## Zr3PdSi3 (space group C2/m)
r2SCAN results
volume: 17 Å³ per atom

## VMo4S4Se6 (space group P3m1)
rev-vdW-DF2 results
volume: 19 Å³ per atom

## C6F4I2 (space group P21/c), -1% biaxial strain in the (001) plane
r2SCAN+D3(BJ) results
volume: 18 Å³ per atom
lab value: unstrained C6F4I2 (P21/c): volume 17.39 Å³/atom (180 K, diffraction)

## NbNi2Al5 (space group I4/mmm)
SCAN+rVV10 results
volume: 14 Å³ per atom

## La2Au6Al (space group P-3m1), uniaxially strained by +1.6% along [0001]
HSE06 results
volume: 22 Å³ per atom

## Mg2Cu3Si-type Mn2Co3Ge
PET-OMat-S (machine-learned potential) results
volume: 13 Å³ per atom

## BaLaCuS2Se (space group Cmcm)
SevenNet-l3i5 (machine-learned potential) results
volume: 27 Å³ per atom

## Pb2SeS (space group P4/mmm), -1.5% (001) biaxial strain
MACE-MPA-0 (machine-learned potential) results
volume: 28 Å³ per atom